Computed values

[DFT-LDA] orthorhombic indium monochloride (Cmcm): V/N = 26.2 Å³/atom [expt.: InCl (P213): volume 29.56 Å³/atom (diffraction)]